First-principles data

Pb2ZnSnTe4 (P4/mmm), at 1.5 GPa
functional: DFT-r2SCAN
volume change: -3.285 %

B2 TiCu (Pm-3m)
functional: EAM (force field)
volume: 14.7 Å^3/atom
measured: TiCu (P4/mmm): volume = 14.08 Å³/atom (diffraction)

Sn6SSe4Te (P3m1)
functional: DFT-r2SCAN
volume: 28.1 Å^3/atom

TiSeS4 (P2/m), -2.4% biaxial strain in the (100) plane
functional: rev-vdW-DF2
calculated Eg: 0.56 eV

ZrNbMnFe (F-43m)
functional: PET-OMat-S (machine-learned potential)
wavenumber of the lowest-lying optical phonon at the Brillouin zone centre (negative if imaginary): 203.2 cm-1

KBaSb (F-43m)
functional: DFT-PBEsol
static εr: 9.8

NbV7B8 (C2), +3% biaxial strain in the (001) plane
functional: DFT-PBEsol
volume: 9.6 Å^3/atom

Sn4Ge10SiC (P1), -2.25% biaxial strain in the (001) plane
functional: DFT (LDA)
calculated Eg: 0.00 eV

Ge2N2O (Imm2), -1% biaxial strain in the (100) plane
functional: DFT-PBEsol
lattice parameter along the a axis: 3.074 Å
cell length b: 9.139 Å
c-axis length: 4.830 Å
crystal density: 4.632 g/cm³
average nearest-neighbor distance ⟨dNN⟩: 1.791 Å
distance from oxygen to the closest atom in its first coordination shell: 1.765 Å

Sn2S3 (C2/m)
functional: DFT-r2SCAN
average of the 6 shortest interatomic distances from the Sn site: 2.705 Å

InGa3Sb3As (R3m)
functional: PET-OMAD-S (machine-learned potential)
compression modulus: 49 GPa

Fe2InTaO6 (R3)
functional: PET-OMat-S (machine-learned potential)
compression modulus: 158 GPa

Ti2Bi (I4/mmm), at 8 GPa
functional: DFT-PBEsol
volume: 18.3 Å^3/atom

TiVMn2S8 (P-1), P-1 order with 33% unlike pairs
functional: rVV10
remark: doubtful
volume: 18.3 Å^3/atom

Al2InGa5As7Sb (Pm), +1% uniaxial strain along [001]
functional: HSEsol
remark: doubtful: the result may owe much to the strain of another method's geometry
calculated minimum direct energy gap: 0.217 eV

Hf3Zr2VN6 (P3m1), +2% biaxial strain in the (0001) plane
functional: DFT-HSE06
DOS within ~0.4 eV of EF: 0.294 states/eV per atom
energy difference ΔE with respect to the unstrained lattice: 16.48 meV atom⁻¹
average in-plane stress (tensile positive): 11.52 GPa

BaCaCuZn4Ge3 (P-4m2), +3% biaxial strain in the (001) plane, other dimensions held
functional: PET-OMat-S (machine-learned potential)
energy difference ΔE with respect to the unstrained lattice: 11.60 meV atom⁻¹
average in-plane stress (tensile positive): 2.803 GPa

KNbSe2 (P6_3/mmc)
functional: DFT-PBEsol
compression modulus: 64 GPa

Ag2ScInS4 (P222_1)
functional: sX-LDA
calculated Eg: 2.20 eV

MoCr2Ge (Ama2)
functional: vdW-DF2
remark: doubtful: it includes the strain energy of another functional's geometry
ΔHf: 0.17 eV atom⁻¹

UAu2 (P6/mmm)
functional: DFT-HSE06
remark: not the ground state; doubtful: it relaxed to a cell whose proportions differ from the given one's by over 8%; without LO-TO splitting
highest phonon wavenumber at q = 0 (without LO–TO splitting): 148 cm-1

MgLa3O (Pm-3m)
functional: WC
remark: doubtful: it includes the strain energy of another functional's geometry
ΔHf: -1.25 eV atom⁻¹

MgNi8 (I4/mmm)
functional: DFT-r2SCAN
total magnetic moment per atom: 0.52 μB/atom

SnO2 (I4/m), on the lattice of PbO2
functional: DFT-r2SCAN
calculated minimum direct energy gap: 1.569 eV
measured: unstrained SnO2 (P42/mnm): band gap = 3.62 eV (300 K)

B3AlN4 (Amm2)
functional: DFT-r2SCAN
wavenumber of the lowest-lying optical phonon at the Brillouin zone centre (negative if imaginary): 325.3 cm-1

TiZrVTe6 (Cm), +1.6% biaxial strain in the (001) plane
functional: r²SCAN+rVV10
DOS within ~0.2 eV of EF: 0.360 states/eV per atom
spin polarization around the Fermi energy: 40.80 %
maximum spin magnetic moment on a single atom: 1.893 μ_B
energy difference ΔE with respect to the unstrained lattice: 2.916 meV atom⁻¹
average in-plane stress (tensile positive): 1.002 GPa

Ti2Ta3V3 (Immm)
functional: DFT-r2SCAN
crystal density: 10.21 g/cm³
average nearest-neighbor distance ⟨dNN⟩: 2.702 Å
lattice parameter along the a axis: 3.174 Å
cell length b: 4.449 Å
c-axis length: 18.23 Å
average of the 8 shortest interatomic distances from the V site: 2.723 Å

Ba3HfTi2O9 (Amm2), -2.25% biaxial strain in the (010) plane
functional: DFT-PBEsol
volume: 12.9 Å^3/atom

FeGa4Al (I4/mcm)
functional: DFT-PBEsol
volume: 15.2 Å^3/atom

CdLaAu2Zn2 (P-3m1), +0.75% uniaxial strain along [11-20]
functional: DFT-r2SCAN
DOS within ~0.2 eV of EF: 0.508 states/eV per atom
energy difference ΔE with respect to the unstrained lattice: 0.378 meV atom⁻¹
uniaxial tensile stress (negative in compression): 0.744 GPa

SO2 (Aea2)
functional: DFT (LDA)
calculated minimum direct energy gap: 2.654 eV

Pb2TiRuO6 (P4/mmm)
functional: vdW-DF-C09
DOS within ~0.2 eV of EF: 0.395 states/eV per atom
spin polarization around the Fermi energy: 12.30 %
maximum spin magnetic moment on a single atom: 0.269 μ_B